Pd (palladium) by rSCAN -> density of states within about 0.2 eV of the Fermi energy 2.007 states/eV per atom, mean Fermi velocity ⟨v$_F$⟩ 2.977 10⁵ m/s
NiFe$_2$ (space group Cmme, no. 67), (110) surface plane, 4.6 Å slab by DFT-PBEsol -> density of states within about 0.2 eV of the Fermi energy 1.185 states/eV per atom, largest single-site spin moment (m$_{max}$) 2.735 μ_B
SnNiAg$_2$ (space group P4/nmm, no. 129), (100) surface plane, 4.2 Å slab by DFT-PBEsol (remark: doubtful) -> density of states within about 0.2 eV of the Fermi energy 0.634 states/eV per atom
FeCo, thin (001)-oriented layer, ≈8-Å-thick layer, film plane {110} in the underlying cubic frame by DFT-PBEsol -> density of states within about 0.2 eV of the Fermi energy 0.810 states/eV per atom, spin polarization near E$_F$ -58.03 %, largest single-site spin moment (m$_{max}$) 2.824 μ_B
hcp Ag (space group P63/mmc), (0001) surface, 14.4 Å film by DFT-PBEsol -> density of states within about 0.2 eV of the Fermi energy 0.307 states/eV per atom
RbC$_8$ (rubidium graphite) (space group P6/mmm, no. 191), (10$\bar{1}$0) surface plane, 8.6 Å slab by DFT (LDA) -> density of states within about 0.2 eV of the Fermi energy 0.554 states/eV per atom
PdNiSi2 (space group P21/m), (001) surface, 11.7 Å film by DFT-PBE -> density of states within about 0.2 eV of the Fermi energy 0.434 states/eV per atom
SrPtZnGa (space group R3m) by r2SCAN+SOC -> density of states within about 0.2 eV of the Fermi energy 0.409 states/eV per atom, mean Fermi velocity ⟨v$_F$⟩ 6.467 10⁵ m/s
Ta$_2$CN (space group Imm2, no. 44), (100) surface plane, 6.0 Å slab by PW91 -> density of states within about 0.2 eV of the Fermi energy 0.623 states/eV per atom
NiPdCoSi$_6$ (space group Imm2, no. 44) by DFT-r2SCAN -> density of states within about 0.2 eV of the Fermi energy 0.139 states/eV per atom
sudburyite (palladium monoantimonide) by DFT-PBE -> density of states within about 0.2 eV of the Fermi energy 0.426 states/eV per atom, mean Fermi velocity ⟨v$_F$⟩ 8.292 10⁵ m/s
L12 Fe$_3$Ge by DFT-PBE -> density of states within about 0.2 eV of the Fermi energy 0.707 states/eV per atom, spin polarization near E$_F$ -63.06 %, largest single-site spin moment (m$_{max}$) 2.140 μ_B; vs measured: ordered moment = 2.2 μB (for Fe, by magnetisation measurements)
Bi2Te3-type indium sesquitelluride (space group R$\bar{3}$m, no. 166), ultrathin sheet, layer count 1 by PBE+D3(BJ) -> density of states within about 0.2 eV of the Fermi energy 0.396 states/eV per atom
hcp Sc (space group P63/mmc) by DFT (LDA) -> density of states within about 0.2 eV of the Fermi energy 1.881 states/eV per atom, mean Fermi velocity ⟨v$_F$⟩ 2.450 10⁵ m/s
zinc-blende gallium bismide, (110) surface plane, 11.2 Å slab by DFT-PBEsol (remark: doubtful) -> density of states within about 0.2 eV of the Fermi energy 0.053 states/eV per atom
LaIn3 (space group Pm-3m), (111) surface, 5.4 Å film by revPBE -> density of states within about 0.2 eV of the Fermi energy 0.531 states/eV per atom
VTiHfN$_3$ (space group P3m1, no. 156), (11$\bar{2}$0) surface plane, 4.6 Å slab by DFT-PBE (remark: doubtful) -> density of states within about 0.2 eV of the Fermi energy 0.711 states/eV per atom
L12 Pt$_3$V, (111) surface plane, 9.1 Å slab by DFT-r2SCAN -> density of states within about 0.2 eV of the Fermi energy 0.998 states/eV per atom, spin polarization near E$_F$ 37.55 %, largest single-site spin moment (m$_{max}$) 1.847 μ_B
SnGe (space group R$\bar{3}$m, no. 166) by DFT-r2SCAN -> density of states within about 0.2 eV of the Fermi energy 0.150 states/eV per atom
D022-TiGa3 (space group I4/mmm), (100) surface, 7.5 Å film by DFT-PBE -> density of states within about 0.2 eV of the Fermi energy 0.714 states/eV per atom
Al$_2$CuIr (space group Cmme, no. 67) by DFT-PBEsol -> density of states within about 0.2 eV of the Fermi energy 0.083 states/eV per atom
HfTiSi4 (space group F222), (110) surface, 6.4 Å film by DFT-PBEsol -> density of states within about 0.2 eV of the Fermi energy 0.466 states/eV per atom
NbTa$_2$C$_3$ (space group P$\bar{3}$m1, no. 164) by BLYP -> density of states within about 0.2 eV of the Fermi energy 0.310 states/eV per atom
HfTiCN (space group P4/mmm, no. 123), (110) surface plane, 6.7 Å slab by DFT-PBEsol -> density of states within about 0.2 eV of the Fermi energy 0.309 states/eV per atom